Formula; Space group; Functional; Result; experiment
FeCr3N4 (iron chromium nitride); P4/mmm; HSE06; calculated direct gap E_g^dir 1.57 eV; -
Sr2EuBiO6; P21/c; HSE06; calculated direct gap E_g^dir 3.55 eV; -
AsCsPPa; R-3m; r²SCAN; calculated direct gap E_g^dir 1.41 eV; -
FeSi-type OsSi; P213; r2SCANh; "calculated direct gap E_g^dir 1.15 eV; calculated fundamental gap including spin–orbit effects 0.75 eV; density ρ 13.60 g cm⁻³; decomposition energy ΔE_d (compound minus competing phases) -28 meV per atom"; band gap = 0.34 eV (cubic), band gap = 0.34 eV (direct), density = 13.71 g/cm³ (FeSi type)
AuInS2 (gold indium sulfide); R-3m; HSE06; "calculated direct gap E_g^dir 2.11 eV; density ρ 6.52 g cm⁻³; decomposition energy ΔE_d (compound minus competing phases) -16 meV per atom"; -
Al2SiTe; I-42d; HSE06+D3; "calculated direct gap E_g^dir 1.51 eV; calculated fundamental gap including spin–orbit effects 1.39 eV; density ρ 3.43 g cm⁻³; decomposition energy ΔE_d (compound minus competing phases) 70 meV per atom"; -
Sr2Sb2O7; Imma; HSE06; "calculated direct gap E_g^dir 3.67 eV; calculated fundamental gap including spin–orbit effects 3.34 eV"; band gap = 3.86 eV
Na5SiP3; P21/c; r²SCAN; calculated direct gap E_g^dir 1.73 eV; -
Cl3SbY; P-3; HSE06; calculated direct gap E_g^dir 1.46 eV; -
BeSiN2; Pmc21; HSE06; calculated direct gap E_g^dir 6.99 eV; -
As3O9Sb; P2_1/c; HSEsol; "calculated direct gap E_g^dir 4.28 eV; calculated fundamental gap including spin–orbit effects 4.24 eV; density ρ 3.65 g cm⁻³; decomposition energy ΔE_d (compound minus competing phases) 76 meV per atom"; -
Li3O6SbZn2; C2/m; HSE06; "calculated direct gap E_g^dir 4.71 eV; calculated fundamental gap including spin–orbit effects 4.55 eV"; -
Ba2PtO3; Immm; HSE06; "calculated direct gap E_g^dir 1.87 eV; calculated fundamental gap including spin–orbit effects 1.71 eV; density ρ 8.19 g cm⁻³; decomposition energy ΔE_d (compound minus competing phases) -42 meV per atom"; -
SnNbO4 (tin niobium oxide); Cm; HSE06; "calculated direct gap E_g^dir 2.32 eV; calculated fundamental gap including spin–orbit effects 1.89 eV"; -
CuCd2InSe4 (copper cadmium indium selenide); Cm; HSE06; "calculated direct gap E_g^dir 0.70 eV; calculated fundamental gap including spin–orbit effects 0.66 eV"; CuCd2InSe4 (alloy, F-43m): band gap = 1.05 eV
KLiCuPO4; C2; HSE06; "calculated direct gap E_g^dir 4.00 eV; density ρ 3.52 g cm⁻³; decomposition energy ΔE_d (compound minus competing phases) 87 meV per atom"; -